Calculated properties

| Compound | Symmetry | System | Theory | Result | expt. |
|---|---|---|---|---|---|
| Ta2VMn | P2/m | +2% biaxial strain in the (001) plane, other dimensions held | vdW-DF-cx | density of states within about 0.2 eV of the Fermi energy 0.993 states/eV per atom; mean magnitude of the group velocity on the Fermi surface 3.712 10⁵ m/s; E_strained − E_unstrained 17.54 meV per atom; direction-averaged in-plane stress σ_ip (positive for tension) 8.820 GPa | - |
| SnIn2Se2Te2 | - | 2D sheet | rVV10 | average distance from each atom to its closest neighbor 2.903 Å; geometric thickness (center to center of the outermost atoms) 10.66 Å; a-axis lattice constant 4.230 Å; average In-site bond length (6 nearest neighbors) 2.986 Å | - |
| RbCd4P3 | R-3m | - | PBE0 | calculated minimum direct energy gap 1.212 eV | - |
| PtHg2 | P4/mmm | - | PBEsol | wavenumber of the lowest-lying optical phonon at the Brillouin zone centre (negative if imaginary) 51.81 1/cm | - |
| Mg2Cd2TeSe3 | R3m, No. 160 | - | PET-OMat-S (machine-learned potential) | wavenumber of the lowest-lying optical phonon at the Brillouin zone centre (negative if imaginary) 27.40 1/cm | - |
| Mg2SiGeO6 | R3, No. 146 | - | r2SCAN | effective mass of electrons 0.41 mₑ | - |
| RuCo4Si10 | R-3m, No. 166 | - | PBE | average volume per atom 13 Å³/atom | - |
| ordered Ge0.5Si2.5N4 | R-3m, No. 166 | under 9 GPa | GFN1-xTB (tight binding) | average volume per atom 9 Å³/atom | - |
| YSc2AlN4 | I-4m2, No. 119 | - | PBEsol | hole effective mass (harmonic mean over directions) 0.317 mₑ | - |
| mohite (dicopper tin trisulfide) | - | - | SevenNet-l3i5 (machine-learned potential) | average volume per atom 20 Å³/atom | volume = 20.06 Å³/atom (293 K, diffraction) |
| Ca2PF | R-3m, No. 166 | - | PET-MAD-S 1.6 (machine-learned potential) | average volume per atom 21 Å³/atom | - |
| α-titanium nitride bromide | Pmmn, No. 59 | [001] axis strained uniaxially by -4.5% | HSE06 | calculated VBM–CBM gap 1.5 eV | - |